Q: What does r²SCAN give for hexagonal intermetallic Y3Au2Ag3 [P-62m] (uniaxial strain ∥ [11-20]: +1%)?
A: The volume is 23 Å³/atom.

Task: estimate the PBEsol result for tetragonal lutetium platinum silicide (Lu2Pt5Si2) [P4/mmm] (remark: without LO-TO splitting).
Answer: top optical phonon 501 cm-1

Task: estimate the r²SCAN result for cubic intermetallic LaPd4Ag [F-43m].
Answer: bulk modulus 127 GPa

Task: estimate the EAM (force field) result for trigonal intermetallic Pt2PdNi3 [P3m1].
Answer: volume 13 Å³/atom

Q: What does GW (G0W0@HSE06) give for tetragonal potassium zinc arsenide (KZn4As3) [P4/mmm]?
A: The computed band gap is 1.0 eV.

Task: estimate the WC result for LiNbO3-type ZnSnO3 [R3c] (remark: doubtful).
Answer: hole mass (harmonic mean over directions) 2.652 m_e

Task: estimate the r2SCANh result for cubic Ag2HfSO6 [Fm-3m] (P = 7.5 GPa).
Answer: computed smallest direct gap 4.268 eV

Task: estimate the PET-OMat-S (machine-learned potential) result for tetragonal intermetallic MoAl2 [I4/mmm].
Answer: volume 15 Å³/atom

Q: What does r²SCAN give for tetragonal gallium aluminum arsenide (Ga2AlAs3) [I-4m2]?
A: The lowest optical phonon at the zone centre (negative if imaginary) is 74.19 cm⁻¹.

Task: estimate the rev-vdW-DF2 result for monoclinic B2ClBr5 [Pm].
Answer: energy of formation -0.8 eV/atom

Q: What does r²SCAN give for monoclinic Hf3Si2GeN8 [Cm] (P = 10 GPa) (remark: doubtful)?
A: The hole mass (harmonic mean over directions) is 0.752 m_e.

Task: estimate the LDA result for rhombohedral titanium tin sulfide (TiSn2S6) [R-3] (remark: doubtful: it includes the strain energy of another functional's geometry).
Answer: energy of formation -0.7 eV/atom

Q: What does PBEsol give for tetragonal calcium titanium oxide (Ca2TiO4) [P4122] (remark: doubtful)?
A: The hole mass (harmonic mean over directions) is 2.002 m_e.

Q: What does r²SCAN give for KHgBr3 [Pm-3m]?
A: The density is 4.629 g/cm³, the mean distance to the nearest neighbour is 3.011 Å, the lattice constant a is 5.561 Å and the mean distance from the K site to its 12 nearest neighbours is 3.932 Å.

Task: estimate the HSE06 result for monoclinic silver zinc tin sulfide (Ag2ZnSnS4) [P2].
Answer: computed band gap 0.0 eV

Task: estimate the r2SCAN+D3(BJ) result for monoclinic C4H2N2O4 [P21/c].
Answer: volume 10 Å³/atom
As measured, it has a volume of 10.12 Å³/atom (293 K, diffraction).